First-principles data

According to r2SCAN, Ru₃Ni₂Cu in #99 has an atomic volume of 12.4 A^3/atom. When CuMnO2 (C2/m) is measured, the volume is 11.38 Å³/atom (diffraction). At the r2SCAN level, CuMnO₂ in #2 shows an atomic volume of 11.5 A^3/atom. According to HSE06, FeGe₂F₆ in #2 (-1% biaxial strain in the (001) plane) has a largest atomic spin magnetic moment of 3.740 μB. According to r2SCAN+D3(BJ), Al2NP in Pmma (remark: doubtful: the cells may differ in a second way, such as a distortion that only some of them made, so their differences needn't come from the stated change) has an electron effective mass m* of 0.53 mₑ. At the AM05 level, HfRuGe in #62 shows an atomic volume of 16.1 A^3/atom. According to r2SCAN, InGa3As3Sb in R3m has a ΔHf of -0.31 eV/atom. At the PBEsol level, Be₆CdHgS₈ in #216 shows a theoretical bandgap of 2.45 eV. At the HSE06 level, AuAlS₂ in #84 shows a bulk elastic modulus of 8 GPa. At the HSE06 level, monoclinic AgCNS (+4.5% shear strain between [100] and [010]) shows a theoretical direct band gap of 3.817 eV. According to PBEsol, V3Cr4 in R-3 (at 2.5 GPa) has an atomic volume of 11.7 A^3/atom. At the HSE06 level, Al2SSeTe in P1 (P1 order with 62% unlike pairs) shows an absorption edge at α = 10 μm⁻¹ of 3.985 eV, a reflectance at 589 nm of 18.42 %, a refractive index n (λ = 589 nm) of 2.504, an imaginary refractive index (589 nm) of 0.000, a refractive index n (λ = 193 nm) of 2.466 and an imaginary refractive index (193 nm) of 1.928. At the PBEsol level, FePt₃Ni₁₂ in #123 (at 6 GPa) shows a DOS within ~0.4 eV of EF of 1.341 states/eV per atom, a spin polarisation of the electronic states near the Fermi level of -45.98 % and a largest atomic spin magnetic moment of 2.787 μB.